BaYAgSSe2 (Cmcm)
functional: PET-OMAD-S (machine-learned potential)
volume: 24.9 Å³/atom

chalcopyrite MgGeAs₂
functional: hybrid DFT (HSE06)
volume: 24.6 Å³/atom

chalcopyrite ZnSiN₂, (001) in-plane biaxial strain of -1%
functional: PET-OMAD-S (machine-learned potential)
volume: 10.1 Å³/atom

As2 Ga4 N1 Sb1 (No. 121), external pressure of 1 GPa
functional: DFT (r2SCAN)
volume: 20.2 Å³/atom

Co2 Ge2 Zr1 (No. 139), (110) in-plane biaxial strain of +1.6%
functional: DFT (r2SCAN)
volume: 14.7 Å³/atom

hexagonal diamond (C)
functional: Tersoff (force field)
volume: 5.7 Å³/atom
experimental value: volume = 5.56 Å³/atom (diffraction)

In1 Ta3 (No. 65)
functional: DFT (r2SCAN)
volume: 18.8 Å³/atom

ordered AlP₀.₁₂₅As₀.₆₂₅Sb₀.₂₅ (No. 160)
functional: PET-OMAD-S+D3(BJ) (machine-learned potential)
volume: 23.3 Å³/atom

L10 TaIr, +1.5% axial strain in the [100] direction
functional: DFT-PBEsol
volume: 15.7 Å³/atom
experimental value: unstrained TaIr (Pmma): volume = 15.47 Å³/atom (diffraction)

ScAlO3 perovskite (Pnma)
functional: DFT (r2SCAN)
volume: 9.3 Å³/atom
experimental value: volume = 9.30 Å³/atom (293 K, diffraction)

Hg3 Mg1 Se4 Te2 Zn2 (No. 8)
functional: DFT (r2SCAN)
volume: 28.5 Å³/atom

Na2GeBr2Cl2 (Cmmm), +1% uniaxial strain along [010]
functional: DFT-PBEsol
volume: 26.7 Å³/atom

C5 Si2 Sn1 (No. 38)
functional: hybrid DFT (HSE06)
volume: 13.0 Å³/atom

Cu1 Hf1 Mo1 (No. 129)
functional: hybrid DFT (HSE06)
volume: 16.2 Å³/atom

Ag2Al (Cmcm)
functional: DFT-PBEsol
volume: 16.1 Å³/atom

Cu1 Ni1 Rh1 Sn1 (No. 216)
functional: vdW-DF3-opt2
volume: 14.0 Å³/atom